First-principles data

- SiO2 (P1): hybrid DFT (HSE06) theoretical band gap 7.57 eV; vs lab value: SiO2 (P3221): optical gap 9.65 eV (low-loss EELS onset)
- Ag2AlCa2 (#71): hybrid DFT (HSE06) lowest optical phonon at the zone centre (negative if imaginary) 84.97 cm⁻¹
- I6NbO2Ta (#8): r2SCAN+D3(BJ)-ATM (remark: doubtful) hole mass (harmonic mean over directions) 0.851 m_e
- B4ScY (#191): DFT (PBEsol) volume 10.8 Å³ per atom
- B2PSb (#160): DFT (r2SCAN) volume 14.9 Å³ per atom
- Pd2Si2Yb (#139): DFT (PBEsol) (remark: without LO-TO splitting) highest zone-center phonon 422 cm⁻¹
- CdLi2Se2SiTe2 (#42): BLYP formation energy -0.76 eV per atom
- CdInPS (#160): hybrid DFT (HSE06) theoretical smallest direct gap 1.569 eV
- Mg2OSe3 (#4), at the lattice parameters of Mg2S3O: DFT (r2SCAN) static dielectric constant 13.1
- Au3NbTe4 (#215): PET-MAD-S 1.6+D3(BJ) (machine-learned potential) shear modulus (Hill average) 18.08 GPa, Young's modulus (Hill average) 46.82 GPa, elastic constant C11 73.97 GPa, elastic constant C12 20.05 GPa, elastic constant C44 13.76 GPa, Poisson's ratio (Hill average) 0.295
- Cs3WO3F3 (R3): DFT (PBEsol) lowest optical phonon at the zone centre (negative if imaginary) 42.52 cm⁻¹, mean electronic relative permittivity 2.770, long-wavelength refractive index (mean over directions) 1.664, birefringence (extraordinary less ordinary index) -0.063
- AgAu6Pd (#65): DFT (PBEsol) bulk modulus 173 GPa
- FI2KSn (#11): MS-PBEl hole mass (harmonic mean over directions) 1.120 m_e
- GaLiS2 (#122), at the lattice parameters of LiInS2: DFT (r2SCAN) (remark: without LO-TO splitting) highest zone-center phonon 320 cm⁻¹
- Au3HgTa4Zr4 (#107): DFT (PBEsol) lowest optical phonon at the zone centre (negative if imaginary) 57.85 cm⁻¹
- BaO6SSe (#146), -0.8% (0001) biaxial strain: r2SCAN+D3(BJ) (remark: without LO-TO splitting) highest zone-center phonon 1254 cm⁻¹